1T-TiTe2
functional: DFT-LDA
cell volume per atom: 24.7 A^3/atom
measured: volume = 26.76 Å³/atom (diffraction)

ordered Ti0.5Zr0.5O2 [R-3m], at 5 GPa
functional: LAK
orientationally averaged effective hole mass (harmonic average): 0.738 m₀

CdIn2Se4 [P-42m], -2.4% uniaxial strain along [100]
functional: revTPSS
computed minimum vertical band gap: 1.110 eV
measured: unstrained CdIn2Se4 (P-42m): smallest direct gap = 1.72 eV (photocurrent spectral response in a photoelectrochemical cell)

Hf3TiO8 [P-4m2], on the lattice of Hf3ZrO8
functional: GLLB-SC
computed bandgap energy: 4.07 eV

ZrNbO4 [P-4m2]
functional: r2SCAN meta-GGA
cell volume per atom: 10.9 A^3/atom

ordered K0.5Li0.5NbO3 [R3m]
functional: HSE06 hybrid DFT
computed minimum vertical band gap: 3.432 eV

CaB3C3 [R3m]
functional: GGA-PBEsol
softest optical mode frequency at q = 0 (negative if unstable): 85.69 cm-1

WTi3O8 [C2/m], (001) biaxial strain, ε = +2%
functional: TPSS
computed bandgap energy: 0.00 eV

Ca3NCl3 [Pm-3m], at 1 GPa
functional: HSE06@PBE
computed bandgap energy: 2.74 eV

YCoGa5 [P4/mmm]
functional: GGA-PBE
ΔH_f: -0.47 eV atom⁻¹

tetragonal PbTiO3, (001) biaxial strain, ε = -1%
functional: GGA-PBEsol
remark: without LO-TO splitting
highest-frequency Γ mode without LO–TO splitting: 691 cm-1
measured: unstrained PbTiO3 (tetragonal perovskite, P4mm): highest zone-centre phonon = 626.8 cm⁻¹ (ceramic, 300 K, unpolarised Raman)

WZ InAs, (0001) biaxial strain, ε = +1.5%
functional: GGA-PBE
cell volume per atom: 30.1 A^3/atom
measured: unstrained InAs (F-43m): volume = 27.79 Å³/atom (diffraction)

ordered W0.5Mo0.5Se2 [Pmn21]
functional: PBE+D3(BJ)
crystal density: 8.135 g/cm3
mean NN distance: 2.542 Å
a: 3.280 Å
b lattice parameter: 5.917 Å
lattice constant c: 12.53 Å
average Se-site bond length (3 nearest neighbors): 2.566 Å

Ga3As2Sb [Imm2]
functional: PET-OMAD-S (machine-learned potential)
cell volume per atom: 24.5 A^3/atom

SnPbSSe, nanosheet, biaxial strain ε_∥ = -1.5%
functional: HSE06@PBE
computed bandgap energy: 1.60 eV

In6GaP5As2 [I4mm], (001) biaxial strain, ε_∥ = +2.4%, ε_⊥ = 0
functional: r2SCAN meta-GGA
mean NN distance: 2.649 Å
shortest center-to-vertex distance in the P coordination polyhedron: 2.410 Å
distance from P to its farthest first-shell neighbor: 3.586 Å

TiSn2SSe5 [P3m1], +3% strain applied along the [11-20] axis
functional: r2SCAN+D3(BJ)
computed minimum vertical band gap: 0.370 eV

Sr2RuNbO6 [I4/m], (001) biaxial strain, ε = -0.75%
functional: GGA-PBEsol
ε_zz (z normal to the (001) plane): 0.539 %

ordered Hg0.375Zn0.625Se [Pm]
functional: GGA-PBEsol
computed bandgap energy: 0.00 eV

matlockite-type BiOI
functional: PBE+D3(BJ)
cell volume per atom: 24.3 A^3/atom
measured: volume = 24.34 Å³/atom (295 K, diffraction)

GeBi2Ga2S7 [P-3m1]
functional: GGA-PBE
remark: doubtful: it includes the strain energy of another functional's geometry
ΔH_f: -0.34 eV atom⁻¹

ordered SnSe1.5Te0.5 [P3m1]
functional: DFT-LDA
DOS within ~0.2 eV of E_F: 0.505 states/eV per atom

Cs2SnBr3I3 [Fmm2]
functional: GGA-PBEsol
remark: doubtful: the gap is so narrow that the bands may be inverted
electron band mass: 0.23 m₀

CsLuS2O8 [C2/m], (100) biaxial strain, ε = +1.5%
functional: PBE+D3(BJ)
electron band mass: 0.56 m₀